Simulation summary

Ac2Cu2O5 (Pbam) / r²SCAN / mean atomic volume 13.3 Å³/atom
Co$_{2}$ZrPb (Fm$\bar{3}$m) / r²SCAN / mean atomic volume 16.0 Å³/atom
Sr2NiIrO6 (C2/m) / PBE+U / mean atomic volume 12.6 Å³/atom
MnP-type FeAs / PBE / mean atomic volume 13.5 Å³/atom [measured: volume 13.81 Å³/atom (diffraction)]
Y$_{2}$SbO$_{2}$ (I4/mmm) / r²SCAN / mean atomic volume 19.6 Å³/atom
CaCoO(AsO$_{4}$) (P$\bar{1}$) / r²SCAN / mean atomic volume 11.8 Å³/atom
LiMnTiI$_{6}$ (P312) / r2SCAN+U+rVV10 / mean atomic volume 33.2 Å³/atom
CrSeI (Pmmn) / r²SCAN / mean atomic volume 29.0 Å³/atom
LiTaSe2 (R3m) / r²SCAN / mean atomic volume 18.1 Å³/atom
ScRh$_{3}$B (P6$_{3}$/mmc), no spin / r²SCAN / mean atomic volume 14.1 Å³/atom [measured: ScRh3B (Pm-3m): volume 13.56 Å³/atom (diffraction)]
Cs$_{2}$Nb$_{3}$Re$_{3}$Se$_{6}$ (P$\bar{6}$) / r2SCAN+rVV10 / mean atomic volume 25.7 Å³/atom
tetragonal BiOCl / r2SCAN+rVV10 / mean atomic volume 18.6 Å³/atom [measured: volume 18.52 Å³/atom (diffraction)]
ZrCo3Be2 (P6/mmm) / PBE / mean atomic volume 11.4 Å³/atom
Cs$_{2}$AgInBr$_{6}$ (P4/mmm) / HSEsol / mean atomic volume 33.0 Å³/atom
Gd$_{2}$O$_{3}$ (R$\bar{3}$c) / PBE / mean atomic volume 15.6 Å³/atom [measured: Gd2O3 (Ia-3): volume 15.80 Å³/atom (293 K, diffraction)]
KIF$_{4}$ (P2/c) / PBE0 / mean atomic volume 20.9 Å³/atom